Simulation summary

CsCl-type AgMg by AM05 (remark: without LO-TO splitting) → top zone-centre optical mode 211 cm-1
MoIrSi (space group Pnma, No. 62), using the MoCoSi cell parameters by DFT-r2SCAN → DOS near E_F (about ±0.4 eV) 0.570 states/eV per atom
HfRu3Si4 (space group Pm) by PET-OMat-S (machine-learned potential) → lowest Γ-point phonon frequency excluding acoustic modes (imaginary reported as negative) 74.92 cm-1
WSSe (space group Pm, No. 6), +1.5% uniaxial strain parallel to [001] by HSE06@PBE → theoretical E_g^dir 1.713 eV; vs experimental value: WSSe (alloy, P63/mmc): optical gap 1.77 eV (1 layer, micro-photoluminescence peak)
Mg4Pd3In (space group P4/mmm, No. 123) by DFT-r2SCAN → volume per atom 17.1 Å3/atom
InSb (indium monoantimonide) (space group Pmna, No. 53) by optB88-vdW (remark: doubtful: it includes the strain energy of another functional's geometry) → formation energy per atom 0.09 eV per atom; vs experimental value: InSb (F-43m): formation enthalpy -30.5 kJ/mol (298.15 K)
C5RuSe5 (space group C2/c), at 4 GPa by DFT-HSE06 → theoretical electronic band gap 1.36 eV
NiAg6 (space group I4/mmm, No. 139) by MACE-MPA-0 (machine-learned potential) (remark: doubtful: the cells may differ in a second way, such as a distortion that only some of them made, so their differences needn't come from the stated change) → formation energy per atom 0.09 eV per atom
IrCo2PdGa4 (space group C2/m, No. 12), ordered C2/m structure by DFT-HSE06 (remark: doubtful: it includes the strain energy of another functional's geometry) → formation energy per atom -0.51 eV per atom
As2S3 (space group R-3c) by DFT-r2SCAN (remark: doubtful: it relaxed to a cell whose proportions differ from the given one's by over 8%) → single-crystal elastic constant C11 3.14 GPa, single-crystal elastic constant C12 10.07 GPa, single-crystal elastic constant C13 6.12 GPa, single-crystal elastic constant C33 12.51 GPa, single-crystal elastic constant C44 6.92 GPa
Rb2MgMnF6 (space group Fm-3m, No. 225), ferromagnetic (111) sheets with alternating magnetization by DFT-HSE06 → largest local magnetic moment (spin contribution) 4.647 μB
La6GeTe3S2 (space group C2/m), +1.2% uniaxial strain along [010] by HSE12s+SOC → theoretical electronic band gap 0.00 eV